Relaxed structures from a DFT study of interstitial Cr in Sb2Se3 (Pnma)

They can include metastable forms and reference structures, such as a clean host or a free molecule. Learned potentials proposed many of the starting structures, and made any amorphous part.

A periodic cell (CrSb48Se72, charge -2, atomic moments summing to 3.3 μB), relaxed in r2SCAN+rVV10:
121
Lattice="0 11.9659 11.609 0 11.9659 -11.609 -12.0115 0 11.609" pbc="T T T"
Sb -0.682 12.253 -9.784
Se -0.658 14.871 -7.234
Se -0.62 10.972 -7.077
Sb -1.758 8.918 -5.286
Sb -1.731 12.912 -5.334
Sb -6.204 10.976 -3.874
Se -2.545 6.925 -3.502
Se -2.564 10.935 -3.49
Se -2.557 14.988 -3.513
Se -8.397 10.969 -2.342
Sb -0.349 14.889 -2.053
Sb -0.312 3.011 -2.005
Sb -0.34 6.956 -1.998
Sb -0.359 10.928 -2.016
Sb -0.25 18.853 -1.909
Se -5.242 8.971 -1.566
Se -5.266 12.963 -1.538
Se -5.345 16.951 -1.496
Se -1.578 20.957 -0.733
Se -1.545 4.931 -0.62
Se -1.502 8.925 -0.582
Se -1.516 12.943 -0.619
Se -1.55 16.956 -0.61
Sb -7.682 9.021 -0.5
Sb -7.705 12.962 -0.541
Se -10.289 10.504 0.114
Sb -4.264 6.992 0.402
Sb -4.221 10.95 0.405
Sb -4.239 14.939 0.425
Sb -4.281 18.914 0.435
Cr -10.116 12.751 1.195
Se -6.624 10.963 1.434
Se -6.649 6.988 1.47
Se -6.641 14.929 1.451
Sb -0.123 21.338 1.57
Se -3.499 4.979 2.245
Se -3.5 8.962 2.24
Se -3.486 12.95 2.245
Se -3.484 16.936 2.246
Se -3.496 20.951 2.251
Se -9.611 9.013 3.471
Se -9.482 16.846 3.543
Se -9.367 12.885 3.576
Sb -5.678 5.018 3.795
Sb -5.682 8.975 3.813
Sb -5.661 12.957 3.834
Sb -5.651 16.938 3.823
Sb -5.679 20.939 3.828
Se -0.623 6.918 4.303
Se -0.625 10.939 4.286
Se -0.659 14.956 4.335
Se -0.714 18.933 4.381
Se -4.527 2.986 5.144
Se -4.501 22.993 5.102
Se -4.479 6.99 5.164
Sb -10.274 7.061 5.232
Se -4.469 10.953 5.163
Se -4.451 14.939 5.175
Se -4.454 18.935 5.154
Sb -10.117 10.905 5.264
Sb -10.263 14.867 5.333
Sb -10.255 18.858 5.328
Sb -1.748 12.983 6.231
Sb -1.717 16.962 6.234
Sb -1.729 4.916 6.253
Sb -1.753 8.873 6.254
Se -7.543 4.987 6.44
Se -7.52 8.965 6.44
Se -7.503 16.934 6.42
Se -7.47 20.962 6.42
Se -7.53 1.001 6.482
Se -7.482 12.953 6.461
Se -11.359 16.918 7.318
Se -11.378 4.952 7.351
Se -11.403 8.922 7.399
Se -11.41 12.969 7.443
Sb -6.288 3.012 7.742
Sb -6.357 6.97 7.822
Sb -6.335 10.948 7.812
Sb -6.326 14.95 7.83
Sb -6.322 18.927 7.792
Se -2.554 10.911 7.995
Se -2.498 6.964 8.073
Se -2.534 14.883 8.074
Se -8.471 2.989 9.324
Se -8.546 14.963 9.327
Se -8.525 18.978 9.284
Se -8.546 6.969 9.354
Se -8.536 10.949 9.35
Sb -0.284 10.934 9.398
Se -5.39 8.96 10.136
Se -5.4 12.968 10.113
Se -5.385 16.977 10.084
Se -1.553 12.849 10.89
Sb -7.79 12.987 11.143
Sb -7.82 17.035 11.135
Sb -7.762 4.939 11.174
Sb -7.779 8.956 11.169
Se -10.407 3.157 12.014
Sb -4.329 15.006 12.039
Sb -4.309 10.988 12.109
Se -10.441 18.751 12.063
Se -10.464 14.886 12.231
Se -10.476 6.937 12.273
Se -10.471 10.936 12.269
Se -6.652 6.965 13.124
Se -6.709 10.963 13.12
Se -6.72 15 13.077
Sb -11.676 16.95 13.405
Sb -11.654 4.885 13.527
Sb -11.665 8.937 13.61
Sb -11.67 12.926 13.597
Se -3.679 13.019 13.902
Se -9.513 16.996 15.117
Se -9.471 8.922 15.17
Se -9.491 12.979 15.168
Sb -5.865 13 15.441
Sb -10.269 15.016 16.927
Sb -10.276 10.94 16.964
Se -11.354 8.942 18.887
Se -11.364 12.94 18.89

A periodic cell (CrSb48Se72, charge -4, atomic moments summing to 3.3 μB), relaxed in r2SCAN+rVV10:
121
Lattice="0 11.9659 11.609 0 11.9659 -11.609 -12.0115 0 11.609" pbc="T T T"
Se -0.738 11.047 -7.202
Se -0.7 14.939 -7.076
Sb -1.902 12.973 -5.368
Sb -1.721 9.069 -5.336
Sb -6.239 10.932 -3.587
Se -2.517 6.943 -3.543
Se -2.529 10.96 -3.464
Se -2.591 14.928 -3.436
Sb -0.252 2.992 -2.335
Se -8.517 10.919 -2.229
Sb -0.167 11.094 -2.241
Sb -0.263 14.933 -2.174
Sb -0.279 7.026 -1.985
Sb -0.381 18.876 -2.042
Se -5.371 8.985 -1.478
Se -5.381 12.979 -1.522
Se -1.596 4.887 -0.808
Se -1.563 21.042 -0.654
Se -1.573 8.828 -0.594
Se -1.482 12.913 -0.599
Se -1.548 17.067 -0.537
Sb -7.809 8.973 -0.41
Sb -7.768 13.022 -0.449
Se -10.477 10.851 0.421
Sb -4.254 7.019 0.504
Sb -4.295 11.023 0.452
Sb -4.254 15.047 0.506
Sb -4.272 18.989 0.534
Se -6.703 14.988 1.412
Sb -0.402 1.514 1.504
Sb -0.305 4.457 1.514
Se -6.648 7.01 1.539
Se -6.682 11.017 1.489
Se -3.523 4.952 2.27
Se -3.498 9.031 2.264
Se -3.548 13.031 2.258
Se -3.579 16.993 2.313
Se -3.666 20.934 2.301
Se -9.588 13.013 3.428
Se -9.601 16.853 3.448
Se -9.562 9.126 3.475
Sb -5.714 9.009 3.815
Sb -5.75 5.014 3.917
Sb -5.742 12.998 3.923
Sb -5.79 16.993 4.03
Se -0.615 14.956 4.244
Sb -6.24 21.147 4.209
Se -0.669 10.93 4.298
Se -0.678 19.031 4.294
Se -0.721 6.888 4.382
Cr -4.204 1.01 4.602
Se -4.481 7.032 5.116
Se -4.463 11.015 5.137
Sb -10.262 7.101 5.216
Sb -10.259 11.096 5.177
Sb -10.155 14.926 5.159
Se -4.465 14.974 5.173
Sb -10.259 18.822 5.173
Se -4.539 18.896 5.238
Se -4.429 3.325 5.406
Se -4.429 22.619 5.446
Sb -1.722 8.892 6.205
Sb -1.728 12.883 6.158
Sb -1.76 17.056 6.165
Sb -1.768 4.912 6.317
Se -7.534 5.002 6.406
Se -7.506 9.006 6.393
Se -7.464 12.988 6.457
Se -7.531 16.963 6.463
Se -7.624 0.896 6.625
Se -7.576 20.928 6.571
Se -11.358 5.015 7.219
Se -11.35 9.014 7.38
Se -11.421 16.934 7.531
Sb -6.289 3.079 7.819
Sb -6.32 7.033 7.795
Sb -6.285 10.954 7.838
Sb -6.276 18.873 7.831
Se -11.128 13 7.858
Sb -6.295 14.937 7.885
Se -2.521 14.973 7.939
Se -2.491 11 8.024
Se -2.585 7.04 8.112
Se -8.537 2.956 9.275
Se -8.538 6.975 9.256
Se -8.504 10.952 9.29
Se -8.505 15.03 9.349
Se -8.505 18.942 9.369
Sb -0.23 10.905 9.572
Se -5.404 4.975 10.007
Se -5.39 8.929 10.014
Se -5.391 12.983 10.013
Se -5.348 16.977 10.138
Se -1.576 13.038 10.743
Sb -7.757 5.012 11.146
Sb -7.802 8.908 11.086
Sb -7.735 12.912 11.148
Sb -7.722 16.902 11.202
Se -10.446 2.986 12.013
Se -10.469 7.074 12.07
Sb -4.188 10.866 12.117
Sb -4.267 14.927 12.108
Se -10.419 10.976 12.219
Se -10.429 14.98 12.268
Se -10.483 18.971 12.253
Se -6.678 10.965 12.918
Se -6.745 6.947 13
Se -6.668 14.9 13.079
Sb -11.828 8.903 13.197
Sb -11.848 12.954 13.214
Sb -11.818 21.045 13.277
Sb -11.76 16.98 13.489
Se -3.403 12.901 13.813
Se -9.537 8.848 15.102
Se -9.468 12.919 15.144
Se -9.509 17.038 15.114
Sb -6.867 12.166 15.765
Sb -10.276 10.832 16.861
Sb -10.272 15.039 16.921
Se -11.361 12.981 18.849
Se -11.375 8.949 18.904

A periodic cell (CrSb48Se72, charge -3, atomic moments summing to 2.7 μB), relaxed in r2SCAN+rVV10:
121
Lattice="0 11.9659 11.609 0 11.9659 -11.609 -12.0115 0 11.609" pbc="T T T"
Se -0.622 10.953 -7.381
Se -0.619 14.949 -7.31
Sb -1.766 12.83 -5.274
Sb -1.753 8.836 -5.239
Sb -6.344 11.071 -3.984
Se -2.451 14.934 -3.575
Se -2.395 6.922 -3.465
Se -2.503 10.865 -3.524
Se -8.5 11.08 -2.306
Sb -0.255 14.955 -1.907
Sb -0.255 18.956 -1.91
Sb -0.298 10.899 -1.74
Se -5.345 9.029 -1.509
Se -5.278 12.966 -1.358
Se -5.338 16.949 -1.278
Se -1.569 12.997 -0.669
Se -1.576 16.956 -0.729
Se -1.564 20.917 -0.666
Sb -7.745 13.018 -0.577
Se -1.536 4.981 -0.458
Sb -7.731 8.972 -0.47
Se -1.575 9.098 -0.471
Sb -4.282 6.941 0.432
Sb -4.223 10.914 0.426
Se -10.469 11.021 0.577
Sb -4.204 14.883 0.569
Sb -4.202 19.024 0.559
Se -6.72 7.003 1.387
Se -6.63 10.945 1.553
Se -6.581 14.926 1.639
Se -6.576 18.987 1.64
Sb -11.738 12.882 1.959
Se -3.639 4.989 2.251
Se -3.528 8.903 2.268
Se -3.445 12.899 2.333
Se -3.437 21.01 2.328
Se -3.431 16.955 2.354
Se -9.434 9.022 3.433
Se -9.485 12.979 3.511
Sb -5.789 9.061 3.64
Se -9.48 16.961 3.615
Sb -5.688 12.963 3.802
Sb -5.657 16.961 3.789
Sb -5.677 20.953 3.794
Sb -6.041 4.986 3.921
Se -0.619 14.943 4.074
Se -0.617 18.973 4.07
Se -0.626 10.993 4.231
Se -0.623 7.001 4.304
Se -4.491 3.084 5.017
Se -4.498 6.896 5.016
Se -4.535 10.888 5.145
Se -4.53 23.02 5.143
Sb -10.248 6.928 5.245
Se -4.515 14.922 5.206
Se -4.51 18.989 5.205
Sb -10.278 10.884 5.338
Sb -10.248 14.865 5.369
Sb -10.25 19.051 5.371
Se -7.754 4.984 6.037
Sb -1.666 4.989 6.252
Sb -1.769 9.112 6.334
Se -7.563 1.109 6.423
Se -7.562 8.861 6.418
Se -7.548 12.931 6.434
Sb -1.759 13.112 6.369
Sb -1.889 16.956 6.405
Se -7.556 20.974 6.429
Se -7.518 16.953 6.469
Se -11.336 4.991 7.013
Se -11.295 8.907 7.182
Se -11.351 12.909 7.257
Se -11.313 16.957 7.306
Sb -5.51 2.578 7.398
Sb -5.517 7.388 7.401
Sb -6.343 10.86 7.631
Sb -6.272 14.924 7.728
Sb -6.28 18.98 7.726
Se -2.455 7.007 8.032
Se -2.505 11.084 8.085
Se -2.394 15.027 8.143
Cr -6.729 4.983 8.221
Se -8.373 6.794 9.347
Se -8.498 10.851 9.306
Se -8.503 14.905 9.301
Se -8.506 18.995 9.302
Se -8.375 3.184 9.354
Sb -0.302 11.048 9.861
Sb -11.612 3.536 10.059
Sb -11.646 6.46 10.067
Se -5.344 12.909 10.095
Se -5.385 16.953 10.063
Se -5.274 8.979 10.256
Sb -7.743 8.903 11.028
Se -1.569 12.847 11.142
Sb -7.728 12.959 11.139
Sb -7.804 16.945 11.058
Sb -7.773 4.989 11.331
Sb -4.21 11.034 12.032
Sb -4.278 15.009 12.039
Se -10.473 10.927 12.19
Se -10.537 14.945 12.167
Se -10.535 18.968 12.163
Se -10.413 3.068 12.411
Se -10.418 6.918 12.407
Se -6.719 14.933 12.992
Se -6.617 11.001 13.165
Sb -11.744 9.065 13.572
Sb -11.772 16.96 13.602
Sb -11.696 13.012 13.676
Sb -11.689 20.902 13.674
Sb -11.77 4.99 13.904
Se -3.527 13.043 13.877
Se -9.442 12.929 15.042
Se -9.525 16.956 14.958
Se -9.492 8.97 15.119
Sb -5.786 12.884 15.247
Sb -10.278 11.07 16.944
Sb -10.253 15.026 16.862
Se -11.302 13.041 18.787
Se -11.357 9.04 18.867

A periodic cell (CrSb48Se72, charge -1, atomic moments summing to 2.7 μB), relaxed in r2SCAN+rVV10:
121
Lattice="0 11.9659 11.609 0 11.9659 -11.609 -12.0115 0 11.609" pbc="T T T"
Sb -0.004 12.96 -9.654
Se -0.717 10.928 -7.192
Se -0.716 14.999 -7.197
Sb -1.752 8.925 -5.308
Sb -1.792 12.968 -5.29
Sb -6.294 10.969 -3.871
Se -2.525 6.842 -3.492
Se -2.559 10.921 -3.519
Se -2.558 15.007 -3.52
Se -8.457 10.997 -2.224
Sb -0.353 10.937 -1.981
Sb -0.351 14.991 -1.981
Sb -0.361 6.887 -1.846
Sb -0.356 19.039 -1.836
Se -5.365 8.967 -1.479
Se -5.299 12.966 -1.452
Se -5.371 16.963 -1.481
Se -1.537 12.965 -0.656
Se -1.536 4.869 -0.595
Se -1.561 8.932 -0.625
Se -1.562 16.99 -0.624
Se -1.538 21.057 -0.598
Sb -7.761 8.944 -0.453
Sb -7.683 12.968 -0.405
Sb -4.254 6.966 0.458
Sb -4.242 10.97 0.463
Sb -4.244 14.966 0.46
Sb -4.254 18.971 0.466
Se -10.486 11.059 0.803
Se -6.636 6.975 1.513
Se -6.619 10.959 1.523
Se -6.62 14.98 1.523
Se -3.468 4.994 2.295
Se -3.471 8.957 2.275
Se -3.489 12.969 2.272
Se -3.474 16.975 2.278
Se -3.469 20.948 2.295
Se -9.504 9.043 3.572
Se -9.61 12.963 3.599
Se -9.501 16.883 3.564
Sb -5.656 5.014 3.822
Sb -5.646 8.973 3.824
Sb -5.702 12.968 3.808
Sb -5.647 16.958 3.828
Sb -5.657 20.914 3.821
Se -0.588 10.939 4.163
Se -0.593 14.987 4.169
Se -0.632 6.972 4.267
Se -0.633 18.954 4.272
Se -4.526 2.975 5.192
Se -4.48 6.985 5.213
Se -4.496 10.978 5.175
Se -4.494 14.954 5.176
Se -4.477 18.94 5.213
Se -4.53 22.948 5.196
Sb -10.29 6.955 5.396
Sb -10.297 10.998 5.381
Sb -10.297 14.934 5.376
Sb -10.286 18.968 5.388
Sb -1.813 12.96 6.112
Sb -1.748 5.037 6.298
Sb -1.75 9.106 6.394
Se -7.539 12.972 6.449
Sb -1.759 16.813 6.395
Se -7.569 1.006 6.484
Se -7.541 4.988 6.457
Se -7.549 8.995 6.46
Se -7.552 16.947 6.463
Se -7.543 20.951 6.461
Se -11.305 4.966 7.179
Se -11.385 17.016 7.343
Se -11.392 8.914 7.351
Se -11.424 12.965 7.373
Sb -6.292 3.004 7.741
Sb -6.362 7.003 7.827
Sb -6.34 10.978 7.796
Sb -6.338 14.96 7.794
Sb -6.36 18.933 7.827
Se -2.516 7.117 8.114
Se -2.387 11.18 8.097
Se -2.398 14.747 8.091
Cr -0.749 12.97 9.206
Se -8.459 2.969 9.383
Se -8.548 6.985 9.375
Se -8.507 10.991 9.38
Se -8.503 14.943 9.38
Se -8.545 18.946 9.373
Sb -11.534 3.386 10.028
Sb -11.534 22.545 10.028
Se -5.365 8.988 10.128
Se -5.364 16.941 10.129
Se -5.347 12.969 10.177
Sb -7.766 5.019 11.156
Sb -7.741 9.024 11.195
Sb -7.734 12.965 11.243
Sb -7.743 16.907 11.195
Se -1.733 12.966 11.412
Sb -4.22 11.033 12.087
Sb -4.223 14.914 12.092
Se -10.504 10.943 12.181
Se -10.503 14.993 12.182
Se -10.512 6.912 12.26
Se -10.513 19.018 12.268
Se -10.486 2.9 12.41
Se -6.639 6.994 13.12
Se -6.672 10.963 13.14
Se -6.674 14.973 13.139
Sb -11.666 8.982 13.591
Sb -11.663 12.966 13.586
Sb -11.666 16.947 13.595
Sb -11.734 5.057 13.758
Sb -11.739 20.868 13.771
Se -3.602 12.968 13.97
Se -9.453 8.91 15.099
Se -9.446 12.969 15.05
Se -9.454 17.019 15.104
Sb -5.801 12.965 15.463
Sb -10.229 10.928 16.856
Sb -10.231 14.995 16.853
Se -11.369 12.962 18.69
Se -11.294 8.991 18.787

A periodic cell (CrSb48Se72, charge +1, atomic moments summing to 3.9 μB), relaxed in r2SCAN+rVV10 with forces of up to 0.10 eV/Å left:
121
Lattice="0 11.9659 11.609 0 11.9659 -11.609 -12.0115 0 11.609" pbc="T T T"
Se -0.647 10.988 -7.314
Se -0.632 14.964 -7.314
Sb -1.741 8.996 -5.354
Sb -1.743 12.962 -5.352
Sb -6.37 11.007 -3.811
Se -2.516 14.979 -3.572
Se -2.526 7.012 -3.54
Se -2.526 10.991 -3.545
Se -8.528 11.013 -2.231
Sb -0.351 3.015 -1.98
Sb -0.347 7.008 -1.981
Sb -0.35 10.996 -1.979
Sb -0.349 14.983 -1.998
Sb -0.251 18.967 -1.912
Se -5.359 9.018 -1.475
Se -5.351 12.997 -1.455
Se -5.383 16.797 -1.546
Se -1.526 5.016 -0.617
Se -1.528 9.005 -0.618
Se -1.532 13 -0.629
Se -1.527 16.991 -0.64
Se -1.528 20.941 -0.64
Sb -7.746 9.015 -0.426
Sb -7.748 13.003 -0.413
Sb -4.252 7.028 0.451
Sb -4.251 10.992 0.46
Sb -4.242 14.926 0.483
Se -10.478 10.983 0.617
Sb -4.158 18.997 0.786
Se -6.637 7.027 1.504
Se -6.638 11.005 1.509
Se -6.634 15.004 1.504
Sb -11.649 12.979 1.961
Se -3.466 5.049 2.279
Se -3.467 9.005 2.273
Se -3.472 12.979 2.29
Se -3.454 16.944 2.365
Se -3.451 21.036 2.369
Se -9.486 8.993 3.548
Se -9.482 12.982 3.536
Se -9.472 16.973 3.547
Sb -5.662 5.027 3.801
Sb -5.66 9.033 3.8
Sb -5.673 13.005 3.832
Sb -5.703 16.988 3.9
Sb -5.7 21 3.901
Se -0.633 7.008 4.283
Se -0.634 11.013 4.306
Se -0.653 14.987 4.308
Se -0.645 18.971 4.309
Se -4.478 3.042 5.18
Se -4.499 7.027 5.189
Se -4.478 11.013 5.181
Se -4.474 14.992 5.194
Se -4.488 18.989 5.213
Se -4.473 22.99 5.197
Sb -10.274 10.998 5.347
Sb -10.268 18.968 5.349
Sb -10.279 7.005 5.362
Sb -10.251 14.974 5.351
Sb -1.705 4.932 6.165
Sb -1.71 9.073 6.176
Sb -1.746 13.011 6.263
Sb -1.745 16.982 6.26
Se -7.573 0.994 6.422
Se -7.586 4.947 6.408
Se -7.585 9.101 6.409
Se -7.576 13.05 6.422
Se -7.538 17 6.449
Se -7.538 20.973 6.446
Se -11.374 5.012 7.308
Se -11.37 9.005 7.301
Se -11.366 12.981 7.295
Se -11.358 16.961 7.268
Sb -6.419 7.022 7.601
Sb -6.363 2.989 7.784
Sb -6.363 11.053 7.784
Sb -6.367 14.995 7.794
Sb -6.342 18.986 7.821
Se -2.382 7.002 8.004
Se -2.524 10.994 8.045
Se -2.53 14.991 8.069
Se -8.511 7.025 9.347
Se -8.535 3.014 9.37
Se -8.538 11.034 9.369
Se -8.522 14.995 9.381
Se -8.523 18.986 9.369
Cr -4.35 7.036 9.559
Sb -0.351 10.986 9.61
Se -5.387 9.229 10.068
Se -5.358 16.996 10.132
Se -5.347 13.018 10.163
Se -1.532 12.976 10.98
Sb -7.77 5.031 11.143
Sb -7.773 9.016 11.142
Sb -7.747 13.005 11.199
Sb -7.743 16.993 11.186
Sb -4.244 11.107 12.097
Sb -4.249 15.041 12.072
Se -10.468 3.014 12.224
Se -10.463 7.011 12.239
Se -10.468 11.003 12.229
Se -10.475 14.989 12.23
Se -10.478 18.968 12.245
Se -6.636 7.025 13.124
Se -6.633 11.011 13.119
Se -6.636 15.009 13.121
Sb -11.647 5.015 13.585
Sb -11.648 9.006 13.59
Sb -11.65 13 13.578
Sb -11.659 16.969 13.609
Sb -11.661 20.973 13.611
Se -3.477 13.046 13.902
Se -9.476 9.011 15.162
Se -9.486 12.998 15.154
Se -9.487 16.978 15.16
Sb -5.674 13.016 15.448
Sb -10.254 11 16.97
Sb -10.277 14.98 16.965
Se -11.361 9.014 18.884
Se -11.373 12.997 18.917

A periodic cell (CrSb24Se36, charge +4, atomic moments summing to 1.9 μB), relaxed in r2SCAN+rVV10 with forces of up to 0.11 eV/Å left:
61
Lattice="0 0 -11.609 0 -11.9659 0 -12.0115 0 0" pbc="T T T"
Sb -4.328 -0.928 -11.318
Sb -4.232 -8.931 -11.055
Se -10.436 -1.072 -11.055
Se -10.511 -5.059 -10.992
Sb -4.22 -4.852 -11.049
Se -10.473 -9.046 -10.95
Se -6.658 -8.867 -10.189
Se -6.638 -4.964 -10.132
Se -6.639 -0.935 -10.145
Sb -11.725 -11.057 -9.818
Sb -11.709 -3.043 -9.793
Se -3.458 -10.863 -9.409
Sb -11.648 -7.058 -9.438
Se -3.448 -2.927 -9.387
Se -3.415 -6.94 -9.319
Se -9.603 -11.075 -8.071
Se -9.575 -3.002 -8.083
Se -9.458 -7.036 -8.036
Sb -5.648 -10.881 -7.773
Sb -5.636 -6.894 -7.754
Sb -5.639 -2.917 -7.796
Se -0.632 -9.023 -7.306
Se -0.628 -5.028 -7.302
Se -0.759 -1.062 -7.147
Se -4.413 -0.893 -6.506
Se -4.474 -8.895 -6.402
Se -4.457 -4.897 -6.435
Sb -10.172 -1.085 -6.32
Sb -10.244 -9.077 -6.217
Sb -10.235 -5.061 -6.225
Sb -1.631 -7.046 -5.545
Sb -1.722 -11.167 -5.391
Sb -1.673 -2.935 -5.389
Se -7.556 -10.975 -5.257
Se -7.579 -6.95 -5.274
Se -7.566 -2.879 -5.287
Se -11.322 -7.026 -4.362
Se -11.39 -10.964 -4.261
Se -11.369 -3.09 -4.258
Sb -6.425 -8.963 -3.939
Sb -6.466 -4.911 -3.948
Sb -6.372 -0.957 -3.816
Se -2.484 -1.039 -3.541
Se -2.5 -8.877 -3.434
Se -2.56 -5.234 -3.387
Se -8.571 -8.94 -2.276
Se -8.584 -4.927 -2.28
Se -8.527 -0.973 -2.28
Sb -0.151 -9.067 -2.031
Cr -3.244 -7.087 -2.05
Sb -0.211 -4.94 -1.982
Sb -0.233 -1.019 -2.016
Se -5.555 -6.776 -1.724
Se -5.349 -10.902 -1.546
Se -5.329 -2.963 -1.525
Se -1.452 -10.982 -0.678
Se -1.476 -2.986 -0.669
Se -1.373 -6.996 -0.581
Sb -7.733 -10.968 -0.47
Sb -7.722 -2.99 -0.46
Sb -7.885 -7 -0.433

A periodic cell (CrSb24Se36, charge +4, atomic moments summing to 1.9 μB), relaxed in r2SCAN+rVV10 with forces of up to 0.12 eV/Å left:
61
Lattice="0 0 -11.609 0 -11.9659 0 -12.0115 0 0" pbc="T T T"
Sb -4.231 -8.925 -11.28
Sb -4.235 -4.891 -11.287
Sb -4.127 -0.925 -11.161
Se -10.452 -9.028 -11.009
Se -10.466 -5.039 -11.046
Se -10.423 -1.081 -10.902
Se -6.729 -0.949 -10.348
Se -6.621 -8.932 -10.195
Se -6.624 -4.93 -10.2
Sb -11.644 -7.034 -9.696
Sb -11.679 -3.067 -9.656
Sb -11.665 -11.015 -9.641
Se -3.416 -6.927 -9.494
Se -3.516 -10.967 -9.413
Se -3.528 -2.889 -9.417
Se -9.457 -7.005 -8.127
Se -9.493 -10.991 -8.038
Sb -5.577 -6.902 -8.04
Se -9.503 -3.121 -8.013
Sb -5.656 -10.898 -7.701
Sb -5.662 -2.902 -7.687
Se -0.66 -8.958 -7.273
Se -0.637 -1.027 -7.306
Se -0.706 -5.087 -7.231
Se -4.429 -4.915 -6.551
Se -4.455 -8.886 -6.52
Sb -10.253 -9.073 -6.361
Sb -10.295 -5.036 -6.361
Se -4.408 -0.917 -6.433
Sb -10.329 -1.059 -6.14
Sb -1.722 -10.97 -5.36
Sb -1.925 -6.963 -5.359
Sb -1.736 -2.973 -5.366
Se -7.31 -6.962 -5.332
Se -7.468 -10.958 -5.244
Se -7.457 -2.972 -5.232
Se -11.324 -10.985 -4.34
Se -11.344 -3.056 -4.33
Se -11.638 -7.135 -4.074
Cr -9.261 -6.866 -3.953
Sb -6.28 -0.972 -3.885
Sb -6.258 -9.021 -3.841
Sb -6.204 -4.882 -3.833
Se -2.565 -9.062 -3.526
Se -2.553 -4.96 -3.547
Se -2.466 -1.011 -3.542
Se -8.609 -8.734 -2.521
Se -8.552 -5.075 -2.49
Se -8.512 -0.964 -2.331
Sb -0.304 -1.029 -2.007
Sb -0.406 -9.038 -1.917
Sb -0.387 -4.987 -1.921
Se -5.373 -10.881 -1.655
Se -5.374 -2.987 -1.663
Se -5.322 -6.94 -1.553
Se -1.533 -11.083 -0.574
Se -1.562 -6.997 -0.619
Se -1.528 -2.954 -0.594
Sb -7.673 -11.038 -0.49
Sb -7.69 -2.828 -0.483
Sb -7.656 -6.927 -0.391

A periodic cell (CrSb24Se36, charge +4, atomic moments summing to 1.9 μB), relaxed in r2SCAN+rVV10 with forces of up to 0.11 eV/Å left:
61
Lattice="0 0 -11.609 0 -11.9659 0 -12.0115 0 0" pbc="T T T"
Sb -4.261 -8.948 -11.237
Sb -4.232 -0.824 -11.213
Se -10.467 -9.084 -10.956
Se -10.427 -5.063 -10.876
Se -10.478 -1.083 -10.941
Se -6.639 -8.894 -10.164
Se -6.627 -0.919 -10.166
Se -6.497 -4.885 -9.993
Sb -11.749 -11.052 -9.771
Sb -11.666 -7.045 -9.578
Sb -11.657 -3.088 -9.52
Se -3.471 -10.883 -9.377
Cr -4.272 -4.895 -9.411
Se -3.439 -7.075 -9.253
Se -3.406 -2.722 -9.243
Se -9.66 -11.021 -7.973
Se -9.51 -7.081 -7.976
Se -9.498 -2.992 -7.956
Sb -5.649 -10.879 -7.805
Sb -5.831 -7.077 -7.662
Sb -5.814 -2.713 -7.662
Se -0.623 -5.035 -7.29
Se -0.753 -8.985 -7.138
Se -0.74 -1.053 -7.118
Se -4.393 -4.885 -6.92
Se -4.5 -8.966 -6.352
Se -4.474 -0.804 -6.354
Sb -10.311 -9.043 -6.214
Sb -10.283 -5.054 -6.209
Sb -10.304 -1.043 -6.184
Sb -1.715 -7.125 -5.351
Sb -1.716 -2.926 -5.331
Sb -1.811 -10.993 -5.207
Se -7.498 -6.946 -5.194
Se -7.472 -2.938 -5.208
Se -7.651 -10.917 -5.143
Se -11.415 -6.984 -4.192
Se -11.402 -3.062 -4.209
Se -11.441 -10.997 -4.118
Sb -6.363 -8.978 -3.866
Sb -6.342 -0.882 -3.898
Sb -6.374 -4.94 -3.757
Se -2.566 -8.966 -3.466
Se -2.551 -1.056 -3.471
Se -2.615 -4.987 -3.274
Se -8.504 -4.907 -2.263
Se -8.529 -8.844 -2.209
Se -8.496 -0.981 -2.218
Sb -0.343 -8.971 -2.005
Sb -0.321 -0.989 -2.031
Sb -0.254 -4.998 -1.924
Se -5.324 -6.933 -1.596
Se -5.304 -2.879 -1.639
Se -5.338 -10.894 -1.489
Sb -3.665 -4.866 -0.745
Se -1.512 -10.982 -0.616
Se -1.494 -6.928 -0.484
Se -1.469 -3.023 -0.474
Sb -7.764 -10.902 -0.431
Sb -7.69 -6.924 -0.438
Sb -7.655 -2.898 -0.425
